Calculated properties

compound  symmetry  system  method  remark  result  measured
InSbTe3  -  two-dimensional (2D) nanosheet, biaxially strained in plane by +2%  SevenNet-l3i5 (machine-learned potential)  -  total energy per atom referenced to zero strain 4.414 meV per atom; average in-plane stress (tensile positive) 1.071 N/m  -
GeIrRuSi  P4mm, No. 99  +0.5% (001) biaxial strain  DFT (PBEsol)  -  lattice constant a 2.914 angstrom; cell parameter along the c axis 6.333 angstrom; mass density 12.17 g cm⁻³; average nearest-neighbor distance ⟨dNN⟩ 2.541 angstrom; min. Ru–1NN distance 2.491 angstrom; maximum first-shell bond length around ruthenium 2.914 angstrom  -
HfNNbO3  P2_1, No. 4  -1% (001) biaxial strain  DFT (r2SCAN)  -  lattice constant a 4.995 angstrom; cell length b 5.028 angstrom; cell parameter along the c axis 5.317 angstrom; mass density 8.388 g cm⁻³; average nearest-neighbor distance ⟨dNN⟩ 2.001 angstrom; min. Nb–1NN distance 1.929 angstrom  -
InGaScAlS6  R3  -  SevenNet-l3i5 (machine-learned potential)  -  bulk modulus B0 83 GPa  -
AlNi2Ti  Fm-3m, No. 225  -  WC  -  ΔHf -0.7 eV/atom  -
Ag2Si2Sr  I4/mmm, No. 139  -  PBE+D3(BJ)  -  theoretical energy band gap 0.0 eV  -
antifluorite lithium telluride  -  at p = 0.5 GPa  DFT (PBE)  -  atomic volume 23 A^3/atom  Li2Te (Fm-3m) at ambient pressure: volume 22.93 Å³/atom (diffraction)
B3GaN3P  Cm, No. 8  -  PBE+D3(BJ)  -  atomic volume 11 A^3/atom  -
In4AlSb2As3  C2  -  DFT (PBEsol)  -  ΔHf -0.2 eV/atom  -
niobium-germanium  Pm-3m, No. 221  -  DFT (LDA)  -  electronic density of states near the Fermi level (within about 0.2 eV) 0.867 states/eV per atom  -
Mg3O7Ti2  Cmc2_1, No. 36  +2.4% (001) biaxial strain  mBJ  -  directionally averaged hole effective mass (harmonic mean) 1.387 m_0  -
BPd5  I4/mmm, No. 139  -  PET-OMat-S (machine-learned potential)  -  atomic volume 14 A^3/atom  -
ordered Mg0.5Zn0.5O  P3m1, No. 156  +1% (0001) biaxial strain  DFT (PBE)  -  directionally averaged hole effective mass (harmonic mean) 0.852 m_0; total energy per atom referenced to zero strain 1.540 meV per atom; mean biaxial stress (tension positive) 1.929 GPa  -
S4Ta3  P6_3/m, No. 176  -  SevenNet-l3i5 (machine-learned potential)  -  bulk modulus B0 92 GPa  -
ordered Cd0.5Hg0.5S0.5Te0.5  R3m, No. 160  -  PET-OMAD-S (machine-learned potential)  -  modulus of rigidity (Hill average) 12.69 GPa; VRH-averaged elastic modulus E 34.87 GPa; C11 67.71 GPa; C12 34.97 GPa; C13 31.79 GPa; C33 81.28 GPa  -
alpha-PbO2-type tin dioxide  -  -  DFT (PBEsol)  doubtful  total (electronic + ionic) dielectric constant 13  SnO2 (cassiterite, P42/mnm): static permittivity 14 (natural mineral grains)
MoNbS8W2  P3m1, No. 156  at p = 4 GPa  DFT (r2SCAN)  doubtful  electronic density of states near the Fermi level (within about 0.4 eV) 0.179 states/eV per atom  -
Ge2Bi2Te5  Cm  -  DFT (PBEsol)  -  ΔHf -0.1 eV/atom  Ge2Bi2Te5 (P-3m1): formation enthalpy -210 kJ/mol (powder, 298 K, EMF of concentration cells)
Sc2SeTe2  -  two-dimensional (2D) nanosheet  DFT (r2SCAN)  -  theoretical lowest direct bandgap 1.333 eV  -
hcp rhenium  P6_3/mmc, No. 194  -  DFT (PBEsol)  -  lattice constant a 2.751 angstrom; cell parameter along the c axis 4.442 angstrom; mass density 21.24 g cm⁻³; average nearest-neighbor distance ⟨dNN⟩ 2.731 angstrom; min. Re–1NN distance 2.731 angstrom; maximum first-shell bond length around rhenium 2.751 angstrom  a = 2.762, c = 4.457 Å (hexagonal, 298 K), density 21 g/cm³ (hcp, 293 K)
CdMgTe3Zn  P3m1, No. 156  -  MACE-MPA-0+D3(BJ) (machine-learned potential)  -  bulk modulus B0 44 GPa  -
CdPbS2  Cm, No. 8  -  DFT (LDA)  -  atomic volume 22 A^3/atom  -
Al2LaO6Y  P4/mmm, No. 123  -0.8% strain applied along the [001] axis  DFT (PBEsol)  -  total energy per atom referenced to zero strain 0.734 meV per atom; uniaxial stress σ (positive in tension) -2.632 GPa  -
HfSi2Ti2  I4/mmm, No. 139  -  SevenNet-0 (machine-learned potential)  -  atomic volume 17 A^3/atom  -